hexagonal Ta4SrO11 in P6322, No. 182, at 4 GPa by DFT (PBEsol) => volume 12.8 Å3/atom; vs expt.: Ta4SrO11 (P6322) at ambient pressure: volume = 13.05 Å³/atom (295 K, diffraction)
rhombohedral Cd4Ni2Pt in R-3m, No. 166 by DFT (r2SCAN) => volume 19.0 Å3/atom
tetragonal TcRb3O4 in I-42m, No. 121, -1% uniaxial strain along [100] by hybrid DFT (HSE06) => volume 21.6 Å3/atom
rhombohedral PdMoGe2Si2 in R-3m, No. 166 by DFT (PBEsol) => volume 16.6 Å3/atom
rhombohedral ordered HgSe0.75Te0.25 in R3m, No. 160 by DFT (r2SCAN) => volume 31.1 Å3/atom
orthorhombic AlTi2O5 in Cmcm, No. 63 by DFT (PBEsol) => volume 10.8 Å3/atom
tetragonal ordered Sr0.5Ca0.5TiN2 in P4mm, No. 99 by DFT (r2SCAN) => volume 14.0 Å3/atom
orthorhombic MnRb2Br4 in Fmmm, No. 69, -2% uniaxial strain along [001] by DFT (PBEsol) => volume 32.8 Å3/atom
monoclinic SnIn2ZnN4 in Pm, No. 6 by LAK => volume 15.1 Å3/atom
trigonal FeRbO6I in P312, No. 149, at 5 GPa by DFT (PBEsol) => volume 14.2 Å3/atom
trigonal HfWS2Te2 in P-3m1, No. 164, -0.5% biaxial strain in the (0001) plane by r2SCAN+D3(BJ) => volume 22.1 Å3/atom
tetragonal Pt2CoMo in P4/mmm, No. 123 by DFT (PBEsol) => volume 13.9 Å3/atom